r2SCAN gives Sn2CuIn in P-6m2, No. 187 a density of 7.317 g/cm³, a mean distance to the nearest neighbour of 2.881 Å, a lattice constant a of 3.348 Å, a lattice constant c of 9.722 Å and a mean distance from the Sn site to its 12 nearest neighbours of 3.235 Å. PBEsol predicts that Li2SiN2 in I4/mmm, No. 139 has a density of 1.705 g/cm³, a mean distance to the nearest neighbour of 1.785 Å, a lattice constant a of 3.667 Å, a lattice constant c of 10.14 Å and a mean distance from the Si site to its 2 nearest neighbours of 1.604 Å. Experimentally, unstrained SiC (3C, F-43m) has a density of 3.2 g/cm³ (300 K). PBEsol predicts that 3C-carborundum in F-43m, No. 216 (-1.2% biaxial strain parallel to (001)) has a density of 3.273 g/cm³, a mean distance to the nearest neighbour of 1.876 Å, a shortest distance from C to its first shell of neighbours of 1.876 Å, a longest distance from C to its first shell of neighbours of 1.876 Å and a strain normal to the (001) plane of 0.834 %. PBEsol predicts that W4Nb in R-3m, No. 166 has a density of 17.21 g/cm³, a mean distance to the nearest neighbour of 2.738 Å, a lattice constant a of 4.487 Å, a lattice constant c of 13.75 Å and a mean distance from the Nb site to its 8 nearest neighbours of 2.755 Å. PBEsol predicts that TaAg3 in Pm-3m has a density of 12.21 g/cm³, a mean distance to the nearest neighbour of 2.895 Å, a lattice constant a of 4.094 Å and a mean distance from the Ag site to its 12 nearest neighbours of 2.895 Å. In experiments on Rb2TeBr6 (Fm-3m), a = 10.713 Å (X-ray diffraction). PBEsol gives vacancy-ordered double perovskite Rb2TeBr6 in Fm-3m a density of 4.202 g/cm³, a mean distance to the nearest neighbour of 2.943 Å, a lattice constant a of 10.71 Å and a mean distance from the Te site to its 6 nearest neighbours of 2.702 Å. Measurements on SrZn5 (P6/mmm) find a = 5.549, c = 4.283 Å (D2d). PBEsol predicts that SrZn5 in P6/mmm, No. 191 has a density of 6.441 g/cm³, a mean distance to the nearest neighbour of 2.700 Å, a lattice constant a of 5.434 Å, a lattice constant c of 4.179 Å and a mean distance from the Zn site to its first shell of neighbours of 2.648 Å. In experiments on Ti (fcc, Fm-3m), a = 4.116 Å (film, nanostructure, nanocrystalline, ECR plasma sputtered on NaCl, X-ray and electron diffraction). In experiments on Ti (phase not stated), the density is 4510 kg/m³ (100 K). PBEsol gives Ti in Fm-3m a density of 4.762 g/cm³, a mean distance to the nearest neighbour of 2.869 Å, a lattice constant a of 4.057 Å and a shortest distance from Ti to another atom of 2.869 Å. In experiments on Ag2O (P-3m1), a = 3.072, c = 4.941 Å (CdI2 type (C6), high-pressure phase). In experiments on Ag2O (Pn-3m), the density is 7.1 g/cm³ (293 to 298 K). PBEsol gives hexagonal disilver oxide in P-3m1, No. 164 a density of 9.373 g/cm³, a mean distance to the nearest neighbour of 2.296 Å, a lattice constant a of 3.085 Å, a lattice constant c of 4.980 Å and a mean distance from the O site to its 6 nearest neighbours of 2.296 Å. PBEsol predicts that Ba4SO3 in Pm-3m, No. 221 has a density of 5.439 g/cm³, a mean distance to the nearest neighbour of 2.885 Å, a lattice constant a of 5.771 Å, a mean distance from S to its 6 nearest neighbours of 2.885 Å and a mean distance from O to its 6 nearest neighbours of 2.885 Å. r2SCAN gives Al3N2P in Imm2, No. 44 a density of 2.964 g/cm³, a mean distance to the nearest neighbour of 1.972 Å, a lattice constant a of 3.321 Å, a lattice constant b of 10.08 Å, a lattice constant c of 4.683 Å and a mean distance from the Al site to its first shell of neighbours of 1.935 Å. In experiments on unstrained ScRu (B2, Pm-3m), the density is 7.4 g/cm³. PBEsol gives B2 ScRu in Pm-3m (+0.5% biaxial strain in the (001) plane) a density of 7.590 g/cm³, a mean distance to the nearest neighbour of 2.748 Å, a shortest distance from Sc to its first shell of neighbours of 2.748 Å, a longest distance from Sc to its first shell of neighbours of 2.748 Å and a strain normal to the (001) plane of -0.408 %. When unstrained TaC (cubic, Fm-3m) is measured, the density is 14.5 g/cm³ (293 K). PBEsol predicts that rock-salt TaC in Fm-3m (-0.8% biaxial strain in the (001) plane) has a density of 14.83 g/cm³, a mean distance to the nearest neighbour of 2.202 Å, a shortest distance from C to its first shell of neighbours of 2.202 Å, a longest distance from C to its first shell of neighbours of 2.227 Å and a strain normal to the (001) plane of 0.333 %.